Computed values

[r2SCAN meta-GGA] monoclinic Al7P6Sb (Cm, monoclinic), -0.75% uniaxial strain along [010]: mean atomic volume = 21 Å³/atom
[HSEsol] rhombohedral In2BiS (indium bismuth sulfide) (R-3m, rhombohedral): electronic density of states near the Fermi level (within about 0.2 eV) = 0.346 states/eV per atom
[r2SCAN meta-GGA] triclinic Ba4Si2N4Br2ICl (P1, triclinic): mean atomic volume = 28 Å³/atom
[r2SCAN meta-GGA] tetragonal intermetallic Ti4Mn3Fe (I4/mmm, tetragonal), -1.6% uniaxial strain along [001]: mean atomic volume = 13 Å³/atom
[r2SCAN meta-GGA] hexagonal YCsO2 (yttrium cesium oxide) (P6_3/mmc, hexagonal): heat of formation = -2.7 eV/atom
[DFT (PBEsol)] monoclinic BeCu2PbTe4 (beryllium copper lead telluride) (C2, monoclinic): electronic density of states near the Fermi level (within about 0.4 eV) = 0.378 states/eV per atom
[HSE06 hybrid DFT] orthorhombic BeHg3SeTe3 (Amm2, orthorhombic): effective mass of electrons = 0.05 m_0
[r2SCAN meta-GGA] rhombohedral Sc3Ag3ReSe8 (scandium silver rhenium selenide) (R-3m, rhombohedral) (remark: doubtful): largest local spin magnetic moment μ_spin = 2.135 μ_B
[HSE06 hybrid DFT] monoclinic Li2CdGeS3Se (Cm, monoclinic) (remark: doubtful: two programs disagree under PBEsol): hole conductivity effective mass (directional harmonic mean) = 0.678 m_0
[r2SCAN meta-GGA] orthorhombic Sn5C4O (Immm, orthorhombic): electronic density of states near the Fermi level (within about 0.2 eV) = 0.130 states/eV per atom, Hill shear modulus = 93.54 GPa, Young's modulus (Voigt–Reuss–Hill average) = 231.6 GPa, isotropic Poisson ratio (VRH) = 0.238, longitudinal wave speed cL in a polycrystal = 5.876 km/s, aggregate shear-wave velocity VS = 3.446 km/s
[r2SCAN meta-GGA] monoclinic Ni5Ge (nickel germanide) (C2/m, monoclinic): volumetric mass density = 9.319 g/cm3, ⟨dNN⟩ = 2.468 angstrom, length of lattice vector a = 4.994 angstrom, lattice constant b = 6.921 angstrom, lattice parameter c = 7.549 angstrom, β angle of the conventional unit cell = 90.01 deg
[r2SCAN meta-GGA] rhombohedral intermetallic CoPtFe5 (R3m, rhombohedral): volumetric mass density = 10.03 g/cm3, ⟨dNN⟩ = 2.529 angstrom, length of lattice vector a = 2.668 angstrom, lattice parameter c = 42.95 angstrom, mean Fe-site bond distance (CN = 12) = 2.612 angstrom
[WC] orthorhombic intermetallic TaW3 (Immm, orthorhombic): electronic density of states near the Fermi level (within about 0.2 eV) = 0.370 states/eV per atom, avg. Fermi velocity vF = 7.864 10⁵ m/s
[SevenNet-l3i5 (machine-learned potential)] monoclinic intermetallic Co6InGa3Al2 (Cm, monoclinic): mean atomic volume = 12 Å³/atom
[sX-LDA] tetragonal BaCoO2H (P4/mmm, tetragonal): net magnetic moment μ = 0.4 μ_B/atom
[HSE06 hybrid DFT] rhombohedral BeMg3S2Se2 (R3m, rhombohedral): theoretical minimum vertical band gap = 3.778 eV
[PET-OMat-S (machine-learned potential)] orthorhombic intermetallic V5Fe (Cmmm, orthorhombic): mean atomic volume = 13 Å³/atom
[DFT (PBEsol)] rutile-type zirconium oxide: mean atomic volume = 13 Å³/atom; vs measured: ZrO2 (P21/c): volume = 11.72 Å³/atom (diffraction)
[mBEEF] V2W5 (C2/m): electronic density of states near the Fermi level (within about 0.2 eV) = 0.436 states/eV per atom
[GW (G0W0@PBEsol)] trigonal Zn6STe5 (P3m1, trigonal), +3% biaxial strain in the (10-10) plane, other dimensions held: theoretical energy band gap = 1.1 eV
[DFT (PBEsol)] Sc3PtGaAl2SnGe (Ima2): heat of formation = -0.8 eV/atom
[evGW@r²SCAN] rhombohedral Ba3W2O9 (barium tungsten oxide) (R-3m, rhombohedral): theoretical minimum vertical band gap = 4.974 eV
[vdW-DF2] tetragonal BaPbIrGe2 (barium lead iridium germanide) (I4mm, tetragonal): mean atomic volume = 27 Å³/atom
[DFT (PBEsol)] TlIF6 (R-3m): hole conductivity effective mass (directional harmonic mean) = 4.148 m_0, median energy of optical excitations = 7.599 eV
[DFT (PBEsol)] rhombohedral lanthanum cobaltate (R-3c, rhombohedral), -1% biaxial strain in the (0001) plane: electronic density of states near the Fermi level (within about 0.2 eV) = 0.508 states/eV per atom, E_strained − E_unstrained = 2.555 meV/atom, average of the two in-plane principal stresses (tension taken as positive) = -3.468 GPa
[BEEF-vdW] rhombohedral Li3CuCl6 (lithium copper chloride) (R3, rhombohedral): largest local spin magnetic moment μ_spin = 0.704 μ_B
[PET-OMAD-S (machine-learned potential)] Hf3SiC (Cmcm), -2.4% biaxial strain in the (001) plane: E_strained − E_unstrained = 17.09 meV/atom, average of the two in-plane principal stresses (tension taken as positive) = -7.445 GPa
[r2SCAN meta-GGA] rhombohedral ZnMn2SnO6 (zinc manganese tin oxide) (R3, rhombohedral), spins ferromagnetic: effective mass of electrons = 0.77 m_0
[r2SCAN meta-GGA] monoclinic TaV3B4 (tantalum vanadium boride) (Pm, monoclinic): volumetric mass density = 8.137 g/cm3, ⟨dNN⟩ = 2.039 angstrom
[PET-OMat-S (machine-learned potential)] orthorhombic intermetallic Lu6ZnAl5 (Cmmm, orthorhombic): heat of formation = -0.4 eV/atom
[MACE-MPA-0 (machine-learned potential)] Sn3Ge5 (R3m): mean atomic volume = 28 Å³/atom
[r²SCAN+D3(BJ)] monoclinic C2H2N6O4 (P2_1/c, monoclinic), at 3 GPa: wavenumber of the lowest-lying optical phonon at the Brillouin zone centre (negative if imaginary) = 49.68 1/cm